Simulation summary

According to r2SCAN, cubic NaPbCoH6 (space group F-43m, #216) has an effective mass of electrons of 0.60 m_e.
At the HSE06 level, Y2TeS (space group R-3m) shows a mean atomic volume of 25 A^3/atom.
At the r2SCAN level, monoclinic NaTiSe2 (space group C2/c, #15) shows an average nearest-neighbor distance at the 8-coordinate Na site of 3.160 Å.
According to HSE06, tetragonal CoCuAuNi2 (space group P4mm, #99) ((001)-plane biaxial strain: +1.6%) has a net magnetization of 0.8 μB/atom.
At the r2SCAN level, orthorhombic lanthanum orthotantalate shows a ΔE_f of -3.6 eV/atom.
At the PET-OMAD-S (machine-learned potential) level, monoclinic In3PAsSb (space group Pm, #6) ((001)-plane biaxial strain: +2%) shows a strain energy per atom of 7.279 meV per atom and an average of the two in-plane principal stresses (tension taken as positive) of 1.936 GPa.
At the LDA level, orthorhombic CrPt5 (space group Cmmm, #65) shows a mean atomic volume of 14 A^3/atom.
According to HSE06, monoclinic LiIn2Se3I (space group Cm, #8) has an effective mass of electrons of 0.24 m_e.
According to HSE06, B2 MnPd (space group Pm-3m, #221) (remark: not the ground state) has a mean atomic volume of 16 A^3/atom. In the lab, it shows a volume of 15.63 Å³/atom (diffraction).
According to r2SCAN, orthorhombic Co2Ni3Cu2Al7 (space group Amm2, #38) has a cell parameter a of 2.849 Å, a lattice constant b of 4.076 Å, a c-axis length of 28.65 Å, a density of 6.088 g cm⁻³, an avg. NN distance r_NN of 2.462 Å and a minimum first-shell coordination distance d_min of Al of 2.427 Å.
At the HSE06 level, monoclinic CrMoN2 (space group Cm, #8) shows a maximum local spin moment of 2.957 μ_B.
At the PET-OMat-S (machine-learned potential) level, cubic AuCuGaAl (space group F-43m, #216) shows a mean atomic volume of 16 A^3/atom.